First-principles data

Formula; Symmetry; Case; measured; Method; Remark; Result
L12 Mg3In; Pm-3m; (110) surface; -; DFT-r2SCAN; -; WF 3.76 eV
Y2Mn5Co12; R-3m; -; -; DFT-r2SCAN; -; formation enthalpy -0.05 eV/atom
tetragonal ScAl2Si; P4/nmm; -; -; DFT-PBE; -; V/N 16.8 Å^3/atom
tetragonal Zr2P; I4/mcm; -; -; DFT-r2SCAN; -; V/N 18.5 Å^3/atom
trigonal Li3Al3O2(CN2)4; P-3m1; -; -; DFT-r2SCAN; without LO-TO splitting; highest optical phonon frequency at Γ 2355 cm-1
BaLaMnFeO6; I-4; -; -; DFT-r2SCAN; -; formation enthalpy -2.67 eV/atom
orthorhombic tantala (Ta2O5); Pmmm; -; Ta2O5 (phase not stated): formation enthalpy -486 kcal/mol, or -3.011 eV/atom (298 K); DFT-r2SCAN; -; formation enthalpy -2.75 eV/atom
orthorhombic Ca3PtTl; Pmc2_1; -; -; DFT-r2SCAN; -; "mass per unit volume 6.16 g/cc; E_hull (compound itself excluded from the hull) 111 meV/atom; E_coh per atom 3.42 eV/atom; DOS at the Fermi level 0.56 per eV per atom"
rhombohedral Ir2Pt7B; R3m; -; -; DFT-r2SCAN; -; formation enthalpy -0.06 eV/atom
orthorhombic Na2H(BH4); Pmc2_1; -; -; DFT-PBEsol; -; constant-volume pressure rise per kelvin at 300 K from DFT-PBEsol 2.43 MPa/K
cubic manganese(II) sulfide (MnS); Pm-3m; -; MnS (α, Fm-3m): ordered moment 5 μB (for Mn, low temperature, neutron diffraction); DFT-r2SCAN; -; "largest atomic magnetic moment 4.28 Bohr magnetons; saturation magnetization 0.00 T; absolute DOS spin polarization at EF 0.0 %; energy change from FM to the most stable non-FM ordering -231 meV per magnetic atom"
CsBeAsO4; F-43m; -; -; DFT-r2SCAN; -; "mass per unit volume 4.17 g/cc; E_hull (compound itself excluded from the hull) 67 meV/atom; E_coh per atom 4.70 eV/atom"
tetragonal SmNi2Ge2; P4/nmm; -; -; DFT-PBE; -; formation enthalpy -0.69 eV/atom
hexagonal V3PS3; P6_3/m; -; -; DFT-r2SCAN; -; V/N 17.5 Å^3/atom
orthorhombic CsTmMo2O8; Pccm; -; -; DFT-HSE06; 4f levels left out; theoretical direct band gap 5.02 eV
hexagonal TaReB; P-62m; NM calculation; -; DFT-PBE; -; V/N 12.7 Å^3/atom
TlCu3Se2; C2/m; -; -; r2SCAN+rVV10; -; "mass per unit volume 7.99 g/cc; E_hull (compound itself excluded from the hull) 24 meV/atom; E_coh per atom 3.59 eV/atom"
hexagonal NaLaSb2; P-62m; -; -; DFT-HSE06; -; theoretical direct band gap 1.03 eV
trigonal LiGeBO3; P-3; -; -; DFT-HSE06; -; V/N 12.9 Å^3/atom
hexagonal Na6BeO4; P6_3mc; -; -; DFT-r2SCAN; -; formation enthalpy -1.66 eV/atom
orthorhombic sodium perchlorate; Cmcm; -; density 2.5 g/cm³ (orthorhombic, single crystal), cohesive energy 2.818 eV per atom; DFT-r2SCAN; -; "mass per unit volume 2.57 g/cc; E_hull (compound itself excluded from the hull) 66 meV/atom; E_coh per atom 2.94 eV/atom"
monoclinic CsAg3Se2; C2/m; -; -; r2SCAN+rVV10; -; E_hull (compound itself excluded from the hull) 34 meV/atom
monoclinic La4NiPtSb4; P2_1/m; -; -; DFT-r2SCAN; -; bulk elastic modulus 75 GPa
monoclinic Ca4MgCdSb4; Cm; -; -; DFT-r2SCAN; -; net spin moment 0.00 Bohr magnetons per atom
hexagonal Nb2SnB; P6_3/mmc; -; -; DFT-r2SCAN; -; net spin moment 0.00 Bohr magnetons per atom
cubic silicon diarsenide; -; -; volume 18.21 Å³/atom (diffraction); DFT-r2SCAN; -; V/N 18.5 Å^3/atom
rhombohedral Pd2RhSe6; R-3; -; -; DFT-r2SCAN; -; net spin moment 0.00 Bohr magnetons per atom
trigonal Tl2BaCa(PO4)2; P-3m1; -; -; DFT-HSE06; -; "theoretical direct band gap 5.20 eV; mass per unit volume 6.06 g/cc"
NbFeB; P-62m; -; -; DFT-r2SCAN; -; theoretical E_gap 0.00 eV
Ni3In2S2; R-3m; -; -; DFT-r2SCAN; -; "mass per unit volume 6.94 g/cc; E_coh per atom 4.01 eV/atom; DOS at the Fermi level 0.42 per eV per atom"
tetragonal BaS·2H2O; P4mm; -; -; r2SCAN+rVV10; -; V/N 12.4 Å^3/atom
Sr2HfZrO6; P21/c; -; -; DFT-PBE; -; theoretical direct band gap 3.98 eV